Calculated properties

ordered ScPtGa1.5Al0.5 [No. 8], (010)-oriented surface, thickness t = 6.3 Å | HSE | work function 4.39 eV
Fe3 Pt1 [No. 139] | MACE-MPA-0 (machine-learned potential) (remark: doubtful: it relaxed to a cell whose proportions differ from the given one's by over 8%) | shear modulus (Hill average) 40.43 GPa | Young's modulus (Hill average) 112.8 GPa | elastic constant C11 225.1 GPa | elastic constant C12 131.4 GPa | elastic constant C13 186.6 GPa | elastic constant C33 205.3 GPa
Cu3 Gd3 Sb4 [No. 220], neutral Sb_Cu, 40 atoms/cell | r²SCAN50 (remark: doubtful: the k-mesh, or the interpolation on it, may be too coarse) | computed widest gap near the Fermi level 1.455 eV | computed gap between filled and empty levels 1.455 eV | net spin moment of the cell 84 μB
Hg1 S3 Sn2 [No. 139], (100)-oriented surface, thickness t = 7.9 Å | HSE03+SOC (remark: doubtful: this k-mesh is coarse for a metal) | ionization potential 5.16 eV
ordered PbS0.2Se0.8 [No. 2] | GFN1-xTB (tight binding) | volume 25.4 Å³ per atom
Fe4 W1 Zn1 [No. 216], Co_Fe, sublattice concentration 1/16 | r²SCAN | lattice constant a 6.694 Å | mean distance from the doped site to its 6 nearest neighbours 2.358 Å | change in volume per atom 0.088 %
Se2 V1 [No. 194] | r²SCAN+D3(BJ) | density of states within about 0.4 eV of the Fermi level 0.493 states/eV per atom | spin polarisation near the Fermi level 44.09 % | largest spin moment on one atom 1.222 μB
ordered Hf0.75Ti0.25In0.5Al0.5 [No. 107] | GGA-PBEsol | computed band gap 0.00 eV
Nb10MoW [C2/m] | HSEsol | computed band gap 0.00 eV
NaCl-type CaSe | PBEsol+D3 | computed band gap 2.05 eV [lab value: band gap = 3.85 eV (NaCl structure, 2 K, indirect, X-Gamma)]
Pd2 Si2 Y1 [No. 139], (100)-oriented surface, thickness t = 10.2 Å | MS-PBEl | work function 4.20 eV
ordered Hf0.25Zr0.75Se2 [No. 166], sheet, 1-layer slab | HISS+SOC | computed band gap 1.29 eV
La3 Mo1 O6 [No. 148], neutral Vac_O (next to 1 Mo), 40 atoms/cell | GGA-PBEsol (remark: not the ground state) | computed gap between filled and empty levels 0.048 eV | computed widest gap near the Fermi level 0.551 eV
C1 O5 Ti4 [No. 2], neutral Vac_O (site 3 of 3), 30-atom cell, μi = μi(pure element) | HSE (remark: doubtful: it includes the strain energy of another functional's geometry) | formation energy 5.31 eV
hexagonal PdTe, (10-10)-oriented surface, thickness t = 10.8 Å | SOGGA | work function 4.68 eV
Cu1 O4 S1 [No. 11], sheet, 2L | rVV10 (remark: not the ground state) | ionization potential 7.37 eV
PtAu4Cu5 [P4/mmm] | PET-MAD-S 1.6 (machine-learned potential) | volume 14.4 Å³ per atom
ordered TiTa0.5Nb1.5 [No. 2], (001)-oriented surface, thickness t = 13.8 Å | GGA-PBEsol | work function 4.72 eV
Ba1 Ni1 Si1 [No. 64], (001)-oriented surface, thickness t = 11.3 Å | r²SCAN+rVV10 | work function 3.92 eV
Ta4V5WC5 [P3m1] | PET-OMAD-S (machine-learned potential) | shear modulus (Hill average) 101.9 GPa | Young's modulus (Hill average) 266.8 GPa | elastic constant C11 443.2 GPa | elastic constant C12 130.2 GPa | elastic constant C13 137.7 GPa | elastic constant C33 407.5 GPa
Ag1 P1 S4 [No. 2], Ge_P, sublattice concentration 1/6 | r²SCAN+D3(BJ) | lattice constant a 5.767 Å | lattice constant b 6.917 Å | lattice constant c 7.841 Å | mean distance from the doped site to its 4 nearest neighbours 2.208 Å | change in volume per atom -0.032 %
S2 Se2 Sn1 Zr1 [No. 12] | r²SCAN+rVV10 (remark: doubtful: it includes the strain energy of another functional's geometry) | formation energy -1.07 eV per atom
Fe1 Ni1 [No. 141], (101)-oriented surface, thickness t = 12.5 Å | HSE | computed band gap 0.00 eV
CoGe2 [C2/m], (100) surface, 3.6 Å film | SOGGA | work function 4.09 eV
Ag4 Al1 Au5 [No. 123], (110)-oriented surface, thickness t = 6.2 Å | r²SCAN | work function 4.57 eV
VWMoRu [F-43m] | SevenNet-l3i5 (machine-learned potential) | volume 15.0 Å³ per atom
Cl1 Hf1 S2 Tl1 [No. 11], (001)-oriented surface, thickness t = 8.4 Å | HSE | electron affinity 4.25 eV
Al4 Co1 Rh1 Ru2 [No. 160], (11-20)-oriented surface, thickness t = 6.2 Å | r²SCAN-L | work function 4.64 eV
Sc2 Y3 [No. 166], (11-20)-oriented surface, thickness t = 6.8 Å | HSE | density of states within about 0.2 eV of the Fermi level 1.470 states/eV per atom
Co1 Ni1 [No. 166] | r²SCAN | lattice constant a 2.463 Å | lattice constant c 24.21 Å
Br2 Cl2 Cu1 Rb2 [No. 64], (001)-oriented surface, thickness t = 3.6 Å | GGA-PBEsol | largest spin moment on one atom 0.456 μB
Bi1 O8 V2 Y1 [No. 119] | r²SCAN+D3(BJ) | computed widest gap near the Fermi level 3.028 eV | computed gap between filled and empty levels 3.028 eV [lab value: Bi0.5Y0.5VO4 (alloy, I41/amd): band gap = 2.7 eV (diffuse reflectance onset)]